First-principles data

According to SCAN, L12 ZrRh3 (Pm-3m) (+3.6% biaxial strain in the (111) plane) has a mean density of states in a window of roughly ±0.2 eV centred on E_F of 0.881 states/eV per atom, a ⟨v_F⟩ of 4.325 10⁵ m/s, a strain energy of 53.66 meV per atom and a mean in-plane normal stress in the tension-positive convention of 14.67 GPa.
According to GGA-PBEsol, CdGa2O4 (P-42m) has a lowest Γ-point phonon frequency excluding acoustic modes (imaginary reported as negative) of 84.63 cm^-1.
At the optB88-vdW level, LaNi2P2 (I4/mmm) (remark: doubtful: it relaxed to a cell whose proportions differ from the given one's by over 8%) shows an atomic volume of 16.3 A^3/atom. In experiments on it, the volume is 15.47 Å³/atom (diffraction).
At the PET-MAD-S 1.6 (machine-learned potential) level, InGa4P2Sb3 (R3m) shows an atomic volume of 26.5 A^3/atom.
According to CHGNet 0.3.0+D3(BJ) (machine-learned potential), SrV2O6 (C2/m) has an isotropic shear modulus μ (Hill approximation) of 26.15 GPa, a VRH Young's modulus of 68.61 GPa, a Poisson's ratio (Voigt–Reuss–Hill average) of 0.312, a polycrystalline longitudinal sound velocity of 4.891 km/s, a transverse wave speed c_T in a polycrystalline solid of 2.558 km/s and an elastic-constant Debye temperature T_D of 360.7 K.
At the SG4 level, NiB4 (R-3m) (ε_biax = +1% in the (0001) plane) shows a mean density of states in a window of roughly ±0.2 eV centred on E_F of 0.176 states/eV per atom, a strain energy of 1.798 meV per atom and a mean in-plane normal stress in the tension-positive convention of 4.127 GPa.
According to MS0, WC-type MoP has a calculated band gap of 0.00 eV. In experiments on it, the band gap is 0 eV (a metal, no gap).
At the GGA-PBEsol level, SrAg2AlGe (Imm2) (remark: without LO-TO splitting) shows a top zone-centre optical mode of 262 cm^-1.
At the HSE level, BaSrPdAg (Amm2) (ε_biax = -2% in the (001) plane) shows a mean density of states in a window of roughly ±0.2 eV centred on E_F of 0.453 states/eV per atom, a ⟨v_F⟩ of 5.590 10⁵ m/s, a strain energy of 4.205 meV per atom and a mean in-plane normal stress in the tension-positive convention of -1.079 GPa.
At the HISS level, K2V2Br5Cl (Amm2) (remark: not the ground state) shows a CBM effective mass of 0.51 m_0.
According to HSE, La2SnSe (P4/mmm) has a calculated band gap of 0.00 eV.
According to GGA-PBEsol, CsTlCu2Br3Cl (P1) (ε_biax = +1.2% in the (001) plane) has a lowest Γ-point phonon frequency excluding acoustic modes (imaginary reported as negative) of 18.92 cm^-1, an average ε_∞ of 3.789 and a directionally averaged long-wavelength refractive index of 1.946.
According to BEEF-vdW, Ni2AuCd (P4/mmm) (+0.5% uniaxial strain parallel to [100]) has an atomic volume of 15.2 A^3/atom.
At the r²SCAN level, B2 NiMn (Pm-3m) (remark: without LO-TO splitting) shows a top zone-centre optical mode of 263 cm^-1.
According to LDA, Ti2NbAl9 (P-3m1) has an E_form of -0.36 eV atom⁻¹.
At the HSE level, BePb3S4 (I-42m) shows an E_form of -0.46 eV atom⁻¹.
According to HSE, Ta3PtN (Pm-3m) (remark: without LO-TO splitting) has a top zone-centre optical mode of 670 cm^-1.
According to rVV10, Sb4Se4BrCl3 (P3m1) (-1.2% uniaxial strain along [1-100]) has an atomic volume of 29.0 A^3/atom.
At the GGA-PBEsol level, In2Ga2AlAs5 (I-4m2) shows an elastic tensor component C33 of 94.91 GPa, an elastic tensor component C44 of 43.96 GPa, a Poisson's ratio (Voigt–Reuss–Hill average) of 0.272, a Vickers hardness H_V from an empirical formula of 5.183 GPa, a polycrystalline longitudinal sound velocity of 4.604 km/s and a transverse wave speed c_T in a polycrystalline solid of 2.578 km/s.
According to vdW-DF2, NbF4 (I4/mmm) (-1% uniaxial strain parallel to [100]) has an atomic volume of 14.0 A^3/atom.
At the vdW-DF-C09 level, fcc YH2 shows a mean density of states in a window of roughly ±0.4 eV centred on E_F of 0.226 states/eV per atom.
At the r2SCAN+D3(BJ) level, Al4P2AsSb (R3m) (P = 8 GPa) shows an atomic volume of 21.0 A^3/atom.
At the vdW-DF-C09 level, Al3NPAs (Imm2) (-0.5% uniaxial strain parallel to [010]) shows a strain energy of 0.182 meV per atom and a uniaxial tensile stress (negative in compression) of -0.674 GPa.
At the r²SCAN level, AuGeAs2 (C2/m) (ε_biax = +3% in the (100) plane) shows a longest Au–neighbour distance in the first coordination sphere of 2.849 Å and a strain component in the direction normal to (100) of -0.745 %.
According to PET-OMat-S (machine-learned potential), BaSe2S (P-421m) has an E_form of -0.99 eV atom⁻¹.
At the MACE-MPA-0 (machine-learned potential) level, Li2TaBiO6 (R3) (remark: without LO-TO splitting) shows a top zone-centre optical mode of 736 cm^-1.
According to rigid-ion Morse (force field), Sr3Al2O6 (I4/mmm) (ε_biax = +1.6% in the (001) plane) has an atomic volume of 13.3 A^3/atom.
At the r²SCAN level, TiIrRuSn (I-4m2) shows a mean density of states in a window of roughly ±0.2 eV centred on E_F of 0.297 states/eV per atom and a ⟨v_F⟩ of 6.123 10⁵ m/s.
According to PET-MAD-S 1.6 (machine-learned potential), YZrCu2In2 (P-6m2) has an isotropic shear modulus μ (Hill approximation) of 44.87 GPa, a VRH Young's modulus of 114.9 GPa, an elastic tensor component C11 of 151.2 GPa, an elastic tensor component C12 of 75.43 GPa, an elastic tensor component C13 of 55.54 GPa and an elastic tensor component C33 of 119.8 GPa.
At the HSE level, Ba2TaSnO6 (Fm-3m) shows an atomic volume of 14.9 A^3/atom.
According to HSE, Hf2ScCu3Al6 (C2/m) has an E_form of -0.39 eV atom⁻¹.
At the r²SCAN level, Ba2AuCuP2 (P-6m2) shows an atomic volume of 24.7 A^3/atom.